{"compound": "WMo2S2Te4", "space_group": "P3m1, #156", "system": "uniaxial strain ε = +1% along [11-20]", "method": "r2SCAN+D3(BJ)", "lattice constant a [Å]": 3.395, "lattice constant c [Å]": 21.01, "density [g/cm³]": 7.479, "mean distance to the nearest neighbour [Å]": 2.615, "shortest distance from W to its first shell of neighbours [Å]": 2.459, "longest distance from W to its first shell of neighbours [Å]": 2.471}
{"compound": "NbSnPt2S8", "space_group": "C2/m, #12", "method": "r2SCAN+rVV10", "lattice constant a [Å]": 22.82, "lattice constant b [Å]": 3.535, "lattice constant c [Å]": 6.279, "density [g/cm³]": 5.841, "mean distance to the nearest neighbour [Å]": 2.440, "β of the conventional cell [°]": 105.5}
{"compound": "Mn3Pt", "space_group": "Pm-3n, #223", "system": "120° magnetic order", "method": "PBEsol", "lattice constant a [Å]": 4.592, "density [g/cm³]": 12.34, "mean distance to the nearest neighbour [Å]": 2.364}
{"compound": "hexagonal tungsten disilicide", "measured": "a = 4.614, c = 6.414 Å (CrSi2 type, hexagonal, 300 K), density = 10.12 g/cm³ (CrSi2 type (C40), X-ray density)", "method": "r²SCAN", "lattice constant a [Å]": 4.582, "lattice constant c [Å]": 6.611, "density [g/cm³]": 9.948, "mean distance to the nearest neighbour [Å]": 2.564, "shortest distance from W to its first shell of neighbours [Å]": 2.577, "longest distance from W to its first shell of neighbours [Å]": 2.670}
{"compound": "HfSn3S7Te", "space_group": "P3m1, #156", "method": "r2SCAN+rVV10", "lattice constant a [Å]": 3.699, "lattice constant c [Å]": 24.27, "density [g/cm³]": 5.120, "mean distance to the nearest neighbour [Å]": 2.601}
{"compound": "Ni3AlGe2", "space_group": "P4/mmm, #123", "system": "at 2.5 gigapascals", "method": "r²SCAN", "lattice constant a [Å]": 2.928, "lattice constant c [Å]": 8.426, "density [g/cm³]": 8.006, "mean distance to the nearest neighbour [Å]": 2.491, "mean distance from the Ge site to its 8 nearest neighbours [Å]": 2.503}
{"compound": "Pb3ZrTi2O9", "space_group": "P4/mmm, #123", "system": "at 1.5 gigapascals", "method": "r²SCAN", "lattice constant a [Å]": 4.023, "lattice constant c [Å]": 11.95, "density [g/cm³]": 8.175, "mean distance to the nearest neighbour [Å]": 2.131, "shortest distance from Zr to its first shell of neighbours [Å]": 2.012, "longest distance from Zr to its first shell of neighbours [Å]": 2.127}
{"compound": "CdIn4P4S", "space_group": "R3m", "method": "HSE06", "lattice constant a [Å]": 4.169, "lattice constant c [Å]": 51.17, "density [g/cm³]": 4.707, "mean distance to the nearest neighbour [Å]": 2.532, "shortest distance from In to its first shell of neighbours [Å]": 2.502, "longest distance from In to its first shell of neighbours [Å]": 2.575}
{"compound": "Ga5AlP4Sb2", "space_group": "P3m1", "method": "r²SCAN", "lattice constant a [Å]": 4.003, "lattice constant c [Å]": 19.89, "density [g/cm³]": 4.472, "mean distance to the nearest neighbour [Å]": 2.410}
{"compound": "C30H12O4", "space_group": "P-1", "system": "at 2 GPa", "measured": "C30H12O4 (P-1): a = 9.009, b = 9.437, c = 12.056 Å (single crystal, 298 K, synchrotron single-crystal X-ray diffraction, on the paper's own axes)", "method": "rVV10", "lattice constant a [Å]": 8.650, "lattice constant b [Å]": 9.216, "lattice constant c [Å]": 11.50, "density [g/cm³]": 1.817, "mean distance to the nearest neighbour [Å]": 1.221, "shortest distance from C to its first shell of neighbours [Å]": 1.082}
{"compound": "V2CoNiSi2", "space_group": "P-4m2, #115", "system": "biaxial ε∥ = +0.5%, (001) plane", "method": "PBEsol", "lattice constant a [Å]": 3.836, "lattice constant c [Å]": 5.377, "density [g/cm³]": 5.785, "mean distance to the nearest neighbour [Å]": 2.325, "shortest distance from Co to its first shell of neighbours [Å]": 2.316, "longest distance from Co to its first shell of neighbours [Å]": 2.350}
{"compound": "RbVBr3", "space_group": "P63/mmc, #194", "measured": "a = 7.408, c = 6.28 Å (diffraction)", "method": "r²SCAN", "lattice constant a [Å]": 7.453, "lattice constant c [Å]": 6.451, "density [g/cm³]": 4.024, "mean distance to the nearest neighbour [Å]": 2.861}
{"compound": "GdNi2P2", "space_group": "I4/mmm, #139", "method": "PBEsol", "lattice constant a [Å]": 3.849, "lattice constant c [Å]": 9.321, "density [g/cm³]": 8.095, "mean distance to the nearest neighbour [Å]": 2.395, "shortest distance from Ni to its first shell of neighbours [Å]": 2.254, "longest distance from Ni to its first shell of neighbours [Å]": 2.254}
{"compound": "Sr2FeZnO6", "space_group": "Fm-3m, #225", "system": "at 9 gigapascals", "method": "r²SCAN", "lattice constant a [Å]": 7.611, "density [g/cm³]": 5.913, "mean distance to the nearest neighbour [Å]": 2.015, "shortest distance from Zn to its first shell of neighbours [Å]": 1.979, "longest distance from Zn to its first shell of neighbours [Å]": 1.979, "change in volume [%]": -5.375}
{"compound": "TiCoRhSi", "space_group": "Cmmm, #65", "system": "biaxial ε∥ = -1%, (001) plane", "method": "r²SCAN", "lattice constant a [Å]": 5.435, "lattice constant b [Å]": 6.630, "lattice constant c [Å]": 11.04, "density [g/cm³]": 7.938, "mean distance to the nearest neighbour [Å]": 2.535, "shortest distance from Ti to its first shell of neighbours [Å]": 2.499}
{"compound": "Sc3CoIn2", "space_group": "P4/mmm, #123", "system": "at 15 gigapascals", "method": "PBEsol", "lattice constant a [Å]": 3.021, "lattice constant c [Å]": 11.14, "density [g/cm³]": 6.916, "mean distance to the nearest neighbour [Å]": 2.767, "shortest distance from In to its first shell of neighbours [Å]": 2.945, "longest distance from In to its first shell of neighbours [Å]": 3.021}
{"compound": "α-Bi2SeO5", "space_group": "Aem2", "measured": "a = 11.425, b = 16.244, c = 5.487 Å (293 K, diffraction, on the paper's own axes)", "method": "r2SCAN+D3(BJ)", "lattice constant a [Å]": 11.36, "lattice constant b [Å]": 16.27, "lattice constant c [Å]": 5.480, "density [g/cm³]": 7.567, "mean distance to the nearest neighbour [Å]": 1.928, "shortest distance from Se to its first shell of neighbours [Å]": 1.696}
{"compound": "Pd7Pb", "space_group": "Fm-3m", "system": "at 8 GPa", "method": "r²SCAN", "lattice constant a [Å]": 7.861, "density [g/cm³]": 13.02, "mean distance to the nearest neighbour [Å]": 2.779, "shortest distance from Pb to its first shell of neighbours [Å]": 2.779, "longest distance from Pb to its first shell of neighbours [Å]": 2.779, "change in volume [%]": -4.232}
{"compound": "chalcopyrite silver gallium selenide", "system": "at 2 gigapascals", "measured": "AgGaSe2 (chalcopyrite, I-42d) at ambient pressure: a = 5.985, c = 10.9 Å (298 K), density = 5.84 g/cm³ (X-ray)", "method": "HSE06", "lattice constant a [Å]": 5.966, "lattice constant c [Å]": 10.90, "density [g/cm³]": 5.745, "mean distance to the nearest neighbour [Å]": 2.459, "shortest distance from Ag to its first shell of neighbours [Å]": 2.629, "longest distance from Ag to its first shell of neighbours [Å]": 2.629}
{"compound": "orthorhombic strontium zirconate", "space_group": "Pnma, #62", "system": "biaxial ε∥ = +2%, (100) plane", "measured": "SrZrO3 (perovskite, Pnma): a = 4.101 Å (on the paper's own axes); unstrained SrZrO3 (Pnma): density = 5.48 g/cm³", "method": "HSE06", "lattice constant a [Å]": 5.740, "lattice constant b [Å]": 8.355, "lattice constant c [Å]": 5.894, "density [g/cm³]": 5.330, "mean distance to the nearest neighbour [Å]": 2.197, "shortest distance from Sr to its first shell of neighbours [Å]": 2.571}
{"compound": "ZrTi2PtSi4", "space_group": "Pm, #6", "system": "biaxial ε∥ = +0.8%, (001) plane", "method": "r²SCAN", "lattice constant a [Å]": 4.945, "lattice constant b [Å]": 3.722, "lattice constant c [Å]": 7.019, "density [g/cm³]": 6.354, "mean distance to the nearest neighbour [Å]": 2.477, "shortest distance from Ti to its first shell of neighbours [Å]": 2.540}
{"compound": "manganese aluminum germanide (MnAlGe)", "space_group": "Pmmn, #59", "system": "magnetic configuration: parallel", "measured": "MnAlGe (tetragonal, P4/nmm): density = 5.65 g/cm³", "method": "PBEsol", "lattice constant a [Å]": 3.843, "lattice constant b [Å]": 3.856, "lattice constant c [Å]": 5.819, "density [g/cm³]": 5.952, "mean distance to the nearest neighbour [Å]": 2.504}
{"compound": "TaPd7", "space_group": "I4/mmm, #139", "method": "r²SCAN", "lattice constant a [Å]": 3.956, "lattice constant c [Å]": 15.50, "density [g/cm³]": 12.68, "mean distance to the nearest neighbour [Å]": 2.742, "shortest distance from Pd to its first shell of neighbours [Å]": 2.724, "longest distance from Pd to its first shell of neighbours [Å]": 2.833}
{"compound": "ZrPd2Cu", "space_group": "I4/mmm, #139", "system": "biaxial ε∥ = -4.5%, (110) plane", "method": "r²SCAN", "lattice constant a [Å]": 3.991, "lattice constant c [Å]": 7.482, "density [g/cm³]": 10.29, "mean distance to the nearest neighbour [Å]": 2.689, "shortest distance from Zr to its first shell of neighbours [Å]": 2.689, "longest distance from Zr to its first shell of neighbours [Å]": 2.949}